[DFT-LDA] AlTaO4, (001) film, about 10 Å thick: ionization energy = 7.12 eV
[DFT (PBE)] TiSiO4 (Cmmm), (010) surface, 9.4 Å film: calculated band gap = 0.63 eV
[r2SCAN meta-GGA] HfO2 (Pbca), neutral native O interstitial, 24-atom cell, O-rich (remark: doubtful: it includes the strain energy of another functional's geometry): formation energy = 1.24 eV
[MACE-MPA-0+D3(BJ) (machine-learned potential)] HfGeO4 (I41/a): volume = 10.4 Å³ per atom; vs experiment: volume 10.34 Å³/atom (diffraction)